Simulation summary

Cu₂CdSn (P-6m2, #187); MACE-MPA-0 (machine-learned potential); shear modulus (Hill average): 15.30 GPa; Young's modulus (Hill average): 42.66 GPa; elastic constant C11: 81.34 GPa; elastic constant C12: 68.52 GPa; elastic constant C13: 48.82 GPa; elastic constant C33: 111.0 GPa
BaSrTiSnO₆ (F-43m, #216); rigid-ion Morse (force field); shear modulus (Hill average): 90.58 GPa; Young's modulus (Hill average): 228.6 GPa; highest zone-centre vibration of the computed cell: 832.6 cm⁻¹
ordered AlSb₀.₇₅As₀.₂₅ (P-43m, #215); PBE; shear modulus (Hill average): 32.13 GPa; Young's modulus (Hill average): 80.00 GPa; elastic constant C11: 82.92 GPa; elastic constant C12: 36.98 GPa; elastic constant C44: 40.23 GPa; Poisson's ratio (Hill average): 0.245
Al3GaN2P2 (Pm); MACE-MPA-0 (machine-learned potential); shear modulus (Hill average): 48.56 GPa; Young's modulus (Hill average): 126.0 GPa; highest zone-centre vibration of the computed cell: 556.3 cm⁻¹; energy of mixing from Ga2NP and Al2NP in the Pmn21 structure: 22.51 meV/atom; Poisson's ratio (Hill average): 0.298; Vickers hardness (empirical estimate): 7.332 GPa
In₂SiGeO₇ (Cm, #8); MACE-MPA-0 (machine-learned potential); shear modulus (Hill average): 51.86 GPa; Young's modulus (Hill average): 137.2 GPa; highest zone-centre vibration of the computed cell: 1009 cm⁻¹; energy of mixing from In2Ge2O7 and In2Si2O7 in the C2/m structure: 4.514 meV/atom; Poisson's ratio (Hill average): 0.323; longitudinal speed of sound in a polycrystal: 6.201 km/s
NbN (I4₁md, #109); r2SCAN; shear modulus (Hill average): 244.8 GPa; Young's modulus (Hill average): 589.2 GPa; elastic constant C11: 726.4 GPa; elastic constant C12: 150.9 GPa; elastic constant C13: 146.4 GPa; elastic constant C33: 645.3 GPa; vs expt.: NbN (hexagonal epsilon, P63/mmc): shear modulus 201 GPa (ceramic, 300 K, ultrasonic measurements); NbN (phase not stated): Young's modulus 493 GPa
PtPdSi (F-43m, #216); PET-OMat-S (machine-learned potential); shear modulus (Hill average): 34.65 GPa; Young's modulus (Hill average): 97.43 GPa; elastic constant C11: 224.3 GPa; elastic constant C12: 136.5 GPa; elastic constant C13: 155.4 GPa; elastic constant C33: 208.5 GPa
BiSbSeTe2 (Cm); PET-OMat-S (machine-learned potential); shear modulus (Hill average): 6.06 GPa; Young's modulus (Hill average): 14.67 GPa
Sn2GeN4 (P21/m); PBEsol; shear modulus (Hill average): 41.05 GPa; Young's modulus (Hill average): 111.9 GPa; highest zone-centre vibration of the computed cell: 833.9 cm⁻¹; energy of mixing from Sn3N4 and Ge3N4 in the P63/m structure: 35.76 meV/atom; Poisson's ratio (Hill average): 0.363; Vickers hardness (empirical estimate): 6.199 GPa
PbSnSSe (R3m, #160); PET-OMAD-S (machine-learned potential); shear modulus (Hill average): 24.63 GPa; Young's modulus (Hill average): 63.93 GPa; elastic constant C11: 85.38 GPa; elastic constant C12: 29.83 GPa; elastic constant C13: 44.01 GPa; elastic constant C33: 67.30 GPa
CsRbAg₂F₆ (I422, #97); PET-MAD-S 1.6 (machine-learned potential) (remark: doubtful); shear modulus (Hill average): 21.61 GPa; Young's modulus (Hill average): 58.40 GPa; highest zone-centre vibration of the computed cell: 416.6 cm⁻¹; energy of mixing from CsAgF3 and RbAgF3 in the I4/mcm structure: 1.520 meV/atom; Poisson's ratio (Hill average): 0.351; longitudinal speed of sound in a polycrystal: 4.190 km/s
Fe2SnGe (P-6m2); PET-OMat-S (machine-learned potential); shear modulus (Hill average): 56.69 GPa; Young's modulus (Hill average): 142.6 GPa; elastic constant C11: 183.1 GPa; elastic constant C12: 72.94 GPa; elastic constant C13: 42.44 GPa; elastic constant C33: 201.9 GPa
MgZn4O5 (I-4); rigid-ion Morse (force field); shear modulus (Hill average): 36.27 GPa; Young's modulus (Hill average): 100.4 GPa; elastic constant C11: 182.8 GPa; elastic constant C12: 116.7 GPa; elastic constant C13: 135.4 GPa; elastic constant C33: 164.0 GPa
ordered W₀.₅Mo₀.₅Si₂ (Cmmm, #65); PBE; shear modulus (Hill average): 183.9 GPa; Young's modulus (Hill average): 427.0 GPa
AlIn₃P₂AsSb (Cm, #8); PET-OMAD-S (machine-learned potential); shear modulus (Hill average): 26.13 GPa; Young's modulus (Hill average): 68.06 GPa; highest zone-centre vibration of the computed cell: 396.9 cm⁻¹; energy of mixing from In4P2AsSb and Al4P2AsSb in the Pm structure: 8.674 meV/atom; Poisson's ratio (Hill average): 0.302; Vickers hardness (empirical estimate): 3.946 GPa
Zn₆MoWN₈ (Pm, #6); SevenNet-l3i5 (machine-learned potential); shear modulus (Hill average): 39.42 GPa; Young's modulus (Hill average): 107.1 GPa; highest zone-centre vibration of the computed cell: 794.6 cm⁻¹; energy of mixing from Zn3MoN4 and Zn3WN4 in the Pmn21 structure: -0.561 meV/atom; Poisson's ratio (Hill average): 0.358; longitudinal speed of sound in a polycrystal: 5.251 km/s
In₂GaAlSb₄ (Pmm2, #25); PET-OMat-S (machine-learned potential); shear modulus (Hill average): 21.72 GPa; Young's modulus (Hill average): 55.37 GPa; Poisson's ratio (Hill average): 0.275; Vickers hardness (empirical estimate): 3.280 GPa; longitudinal speed of sound in a polycrystal: 3.708 km/s; transverse speed of sound in a polycrystal: 2.067 km/s
Co₃Au (Pm-3m, #221); PET-OMat-S (machine-learned potential); shear modulus (Hill average): 87.43 GPa; Young's modulus (Hill average): 225.8 GPa; highest zone-centre vibration of the computed cell: 223.8 cm⁻¹; energy of mixing from Au and Co in the Fm-3m structure: 139.8 meV/atom; Poisson's ratio (Hill average): 0.292; longitudinal speed of sound in a polycrystal: 4.924 km/s
AuAlGa (F-43m, #216); PET-MAD-S 1.6 (machine-learned potential); shear modulus (Hill average): 27.60 GPa; Young's modulus (Hill average): 75.71 GPa; elastic constant C11: 119.3 GPa; elastic constant C12: 87.60 GPa; elastic constant C44: 40.00 GPa; Poisson's ratio (Hill average): 0.371
orthorhombic BaPbO₃; SevenNet-0 (machine-learned potential); shear modulus (Hill average): 29.22 GPa; Young's modulus (Hill average): 79.34 GPa; Poisson's ratio (Hill average): 0.357; longitudinal speed of sound in a polycrystal: 4.085 km/s; transverse speed of sound in a polycrystal: 1.925 km/s; elastic Debye temperature: 253.2 K; vs expt.: BaPbO3 (phase not stated): Debye temperature 166 K (oxygen-deficient, n-type)
Cd₄SeS₂Te (Pm, #6); Stillinger-Weber (force field); shear modulus (Hill average): 31.12 GPa; Young's modulus (Hill average): 78.26 GPa; highest zone-centre vibration of the computed cell: 355.4 cm⁻¹; energy of mixing from Cd4S3Te and Cd4Se3Te in the Amm2 structure: 4.109 meV/atom; Poisson's ratio (Hill average): 0.257; longitudinal speed of sound in a polycrystal: 4.198 km/s
Ga₂Te₃ (Cc, #9); PET-OMAD-S (machine-learned potential); shear modulus (Hill average): 19.36 GPa; Young's modulus (Hill average): 46.80 GPa; Poisson's ratio (Hill average): 0.209; longitudinal speed of sound in a polycrystal: 3.042 km/s; transverse speed of sound in a polycrystal: 1.845 km/s; elastic Debye temperature: 194.3 K; vs expt.: Ga2Te3 (zinc-blende, F-43m): Debye temperature 245 K (polycrystal, from elastic constants, sound velocities)
TiNbO₄ (P-42₁m, #113); PBE; shear modulus (Hill average): 94.19 GPa; Young's modulus (Hill average): 245.3 GPa; elastic constant C11: 267.1 GPa; elastic constant C12: 185.9 GPa; elastic constant C13: 147.2 GPa; elastic constant C33: 374.8 GPa
FeCoNi (C2/m, #12); PET-OMat-S (machine-learned potential); shear modulus (Hill average): 79.54 GPa; Young's modulus (Hill average): 206.2 GPa; vs expt.: FeCoNi (alloy, Fm-3m): Young's modulus 174 GPa (isotropic average from single-crystal sound velocities); FeCoNi (fcc, Fm-3m): shear modulus 62.1 GPa